{"compound": "GeSi2", "space_group": "P3m1, #156", "method": "GFN1-xTB (tight binding)", "VRH shear modulus G [GPa]": 42.07, "aggregate Young's modulus Y (VRH) [GPa]": 107.4, "C11 [GPa]": 142.6, "C12 [GPa]": 52.53, "C13 [GPa]": 45.31, "C33 [GPa]": 149.6}
{"compound": "graphite (C)", "space_group": "P63/mmc", "method": "rVV10", "VRH shear modulus G [GPa]": 114.0, "aggregate Young's modulus Y (VRH) [GPa]": 275.0, "relative energy (diamond lattice taken as zero) [meV/atom]": -150.6, "Hill-averaged Poisson ratio": 0.206, "experiment": "shear modulus = 9.7 GPa (graphite, polycrystal, 298 K, isotropic graphite, extrapolated to zero porosity), Young's modulus = 1000 GPa (graphite, single crystal, whisker, tensile modulus along whisker axis), Poisson's ratio = 0.31 (graphite, polycrystal, 298 K, isotropic graphite, extrapolated to zero porosity)"}
{"compound": "Ge", "method": "PET-OMAD-S (machine-learned potential)", "VRH shear modulus G [GPa]": 39.44, "aggregate Young's modulus Y (VRH) [GPa]": 97.97, "C11 [GPa]": 101.6, "C12 [GPa]": 44.11, "C44 [GPa]": 48.73, "Hill-averaged Poisson ratio": 0.242, "experiment": "shear modulus = 52 GPa (300 K), Young's modulus = 136 GPa (diamond, isotropic polycrystal average), C11 = 126 GPa (cubic, single crystal), C12 = 49.4 GPa (298 K), C44 = 67.1 GPa (at room temperature, by ultrasonic waves, on a single crystal), Poisson's ratio = 0.28"}
{"compound": "ordered Sn0.2Ge0.8S0.2Se0.8", "space_group": "C2/m, #12", "method": "rev-vdW-DF2", "VRH shear modulus G [GPa]": 38.04, "aggregate Young's modulus Y (VRH) [GPa]": 92.77, "Hill-averaged Poisson ratio": 0.219, "longitudinal sound velocity vl (polycrystalline) [km/s]": 4.459, "shear sound speed (polycrystalline) [km/s]": 2.673, "Debye temperature (elastic) [K]": 306.9}
{"compound": "Ba2NbSnO6", "space_group": "I4/m, #87", "method": "MACE-MPA-0 (machine-learned potential)", "VRH shear modulus G [GPa]": 70.72, "aggregate Young's modulus Y (VRH) [GPa]": 166.1, "C11 [GPa]": 178.5, "C12 [GPa]": 42.54, "C13 [GPa]": 34.52, "C33 [GPa]": 184.5}
{"compound": "NbVZn6", "space_group": "P4/mmm", "method": "SevenNet-0 (machine-learned potential)", "VRH shear modulus G [GPa]": 32.30, "aggregate Young's modulus Y (VRH) [GPa]": 88.73, "C11 [GPa]": 150.9, "C12 [GPa]": 106.1, "C13 [GPa]": 98.49, "C33 [GPa]": 145.7}
{"compound": "ZnB2CGe", "space_group": "Pmn21", "method": "PET-OMat-S (machine-learned potential)", "VRH shear modulus G [GPa]": 52.50, "aggregate Young's modulus Y (VRH) [GPa]": 133.3}
{"compound": "ordered Sn0.2Si0.8C", "space_group": "I-4, #82", "method": "PET-MAD-S 1.6 (machine-learned potential)", "VRH shear modulus G [GPa]": 158.9, "aggregate Young's modulus Y (VRH) [GPa]": 374.4, "C11 [GPa]": 372.7, "C12 [GPa]": 85.37, "C13 [GPa]": 122.4, "C33 [GPa]": 337.3}
{"compound": "SrO2", "space_group": "I4/mmm, #139", "system": "at 4 GPa", "method": "DFT-PBEsol", "VRH shear modulus G [GPa]": 50.83, "aggregate Young's modulus Y (VRH) [GPa]": 131.4, "C11 [GPa]": 196.6, "C12 [GPa]": 91.57, "C13 [GPa]": 49.78}
{"compound": "In3GaAs3Bi", "space_group": "Amm2", "method": "PET-OMat-S (machine-learned potential)", "VRH shear modulus G [GPa]": 19.03, "aggregate Young's modulus Y (VRH) [GPa]": 49.66, "Hill-averaged Poisson ratio": 0.305, "longitudinal sound velocity vl (polycrystalline) [km/s]": 3.438, "shear sound speed (polycrystalline) [km/s]": 1.822, "Debye temperature (elastic) [K]": 193.6}
{"compound": "SnPbSi6", "space_group": "R3m", "method": "GFN1-xTB (tight binding)", "VRH shear modulus G [GPa]": 13.13, "aggregate Young's modulus Y (VRH) [GPa]": 35.99, "C11 [GPa]": 93.12, "C12 [GPa]": 43.93, "C13 [GPa]": 21.54, "C33 [GPa]": 68.24}
{"compound": "InBNP", "space_group": "R3m, #160", "method": "PET-MAD-S 1.6 (machine-learned potential)", "VRH shear modulus G [GPa]": 59.76, "aggregate Young's modulus Y (VRH) [GPa]": 156.3, "C11 [GPa]": 245.4, "C12 [GPa]": 73.96, "C13 [GPa]": 64.13, "C33 [GPa]": 335.9}
{"compound": "In2GaP3", "space_group": "Cc, #9", "method": "SevenNet-0 (machine-learned potential)", "VRH shear modulus G [GPa]": 28.31, "aggregate Young's modulus Y (VRH) [GPa]": 73.68, "Hill-averaged Poisson ratio": 0.301, "empirical Vickers hardness estimate [GPa]": 4.275, "longitudinal sound velocity vl (polycrystalline) [km/s]": 4.725, "shear sound speed (polycrystalline) [km/s]": 2.520}
{"compound": "Ga3PAs2", "space_group": "P3m1, #156", "method": "DFT-PBE", "VRH shear modulus G [GPa]": 43.87, "aggregate Young's modulus Y (VRH) [GPa]": 107.5, "C11 [GPa]": 130.9, "C12 [GPa]": 36.50, "C13 [GPa]": 28.41}
{"compound": "Sr3CaPtO6", "space_group": "R-3c", "method": "MACE-MPA-0 (machine-learned potential)", "VRH shear modulus G [GPa]": 51.04, "aggregate Young's modulus Y (VRH) [GPa]": 130.7, "C11 [GPa]": 154.2, "C12 [GPa]": 67.06, "C13 [GPa]": 58.93, "C33 [GPa]": 220.9}
{"compound": "sinoite (Si2N2O)", "method": "DFT-PBE", "VRH shear modulus G [GPa]": 93.94, "aggregate Young's modulus Y (VRH) [GPa]": 227.5, "Hill-averaged Poisson ratio": 0.211, "longitudinal sound velocity vl (polycrystalline) [km/s]": 9.688, "shear sound speed (polycrystalline) [km/s]": 5.863, "experiment": "shear modulus = 100 GPa (ceramic, 99.6% dense), Young's modulus = 222 GPa (ceramic, hot pressed with 5 wt% MgO, 99% dense), Poisson's ratio = 0.2 (ceramic, hot-pressed)"}